Crystal; Symmetry; Functional; Computed electronic band gap [eV]; observed
CsSrRuCl₆; P312; r2SCAN+rVV10; 0.71; -
LiTlCo₂F₈; Cmmm; HSE06; 2.36; -
Ca₂Cu₄GaGe₃; P4̄m2; r2SCAN; 0.00; -
CaAs2O6; P-31m; HSE06; 5.71; -
HgNp₂I₆; P3̄1m; HSE06; 2.46; -
RaBe(PO₄)F; Cc; HSE06; 7.62; -
Rb₂LiPSe₄; Fddd; r2SCAN+rVV10; 2.02; -
Fe₄Co₃Rh; P4/mmm; HSE06; 0.00; -
Ce3ONSe2; C2/m; HSE06; 1.49; -
Ag₃Mn₂Cl₈; C2/m; HSE06; 0.00; -
Ba₂MgBi₂; Ibam; r2SCAN+rVV10; 0.84; -
Y₃Ag₄MnS₈; C2/m; HSE06; 0.53; -
Ni₉Pt₂Ge; P4/mmm; HSE06; 0.00; -
Ce2MnScS6; R3; HSE06; 1.37; -
RbFeCrS₃; P2₁/m; HSE06; 0.99; -
tetrathallium mercury hexaiodide; P4/mnc; HSE06; 1.76; -
Ac₂H₅; I4₁/amd; HSE06; 0.00; -
Al₃CrO₆; Pc; HSE06; 5.29; -
Rb₂NpBr₂Cl₄; I4/mmm; HSE06; 3.63; -
HgPaCl4; Imma; HSE06; 2.23; -
magnesium ultraphosphate; Cmce; HSE06; 7.31; -
Gd2Sn2O7; Fd-3m; HSE06; 4.53; band gap = 4.9 eV (experimental value quoted from Pei et al.)
manganese(II) phosphate; P1̄; r2SCAN+U; 3.56; -
vanadyl phosphate; P4/nmm; HSE06; 2.98; -